Simulation summary

Ir2AgAuSn8 [I4/mmm] by DFT (PBEsol) → lowest optical phonon frequency at Γ (imaginary shown as negative) 57.61 cm⁻¹
AuInTe4 [C2/m, no. 12], -3% biaxial strain in the (001) plane by DFT (PBEsol) → lowest optical phonon frequency at Γ (imaginary shown as negative) 34.52 cm⁻¹
Al6PAs4Sb [P3m1, no. 156] by DFT (PBEsol) → lowest optical phonon frequency at Γ (imaginary shown as negative) 37.86 cm⁻¹, lattice thermal conductivity (κxx + κyy + κzz)/3 at room temperature 26.73 W/m·K, κL perpendicular to c at room temperature 32.46 W/m·K, orientation-averaged phonon thermal conductivity at room temperature for isotopically pure material 26.88 W/m·K
TiCoSb [P4/nmm] by DFT (r2SCAN) → lowest optical phonon frequency at Γ (imaginary shown as negative) 86.89 cm⁻¹
HfNi5 [Cmmm], +1.5% biaxial strain in the (100) plane by DFT (PBEsol) → lowest optical phonon frequency at Γ (imaginary shown as negative) 130.3 cm⁻¹
PbSi7 [Cm, no. 8] by PET-OMat-S (machine-learned potential) → lowest optical phonon frequency at Γ (imaginary shown as negative) 54.30 cm⁻¹
ordered Sn0.375Si0.125Ge0.5 [Pmm2, no. 25], at 3 GPa by DFT (r2SCAN) → lowest optical phonon frequency at Γ (imaginary shown as negative) 36.74 cm⁻¹
M-type LuTaO4, -0.5% uniaxial strain along [001] by DFT (PBEsol) → lowest optical phonon frequency at Γ (imaginary shown as negative) 102.7 cm⁻¹, direction-averaged optical dielectric constant 4.821, zero-frequency electronic refractive index (directional average) 2.196 [observed: unstrained LuTaO4 (M'-type fergusonite, P2/a, P2/c): electronic permittivity 4.18 (ceramic, 300 K, infrared reflectivity fit)]
IrAl5 [Pmmm, no. 47], +2.4% biaxial strain in the (010) plane, other dimensions held by hybrid DFT (HSE06) → lowest optical phonon frequency at Γ (imaginary shown as negative) 97.25 cm⁻¹
Zn2Cd4SeTe5 [P3m1, no. 156] by DFT (PBEsol) → lowest optical phonon frequency at Γ (imaginary shown as negative) 20.20 cm⁻¹
Ge5S4Se [C2/m] by PET-OMat-S (machine-learned potential) → lowest optical phonon frequency at Γ (imaginary shown as negative) -121.0 cm⁻¹
PdNi2Ge4 [R-3m], +3% biaxial strain in the (0001) plane by DFT (r2SCAN) → lowest optical phonon frequency at Γ (imaginary shown as negative) 61.06 cm⁻¹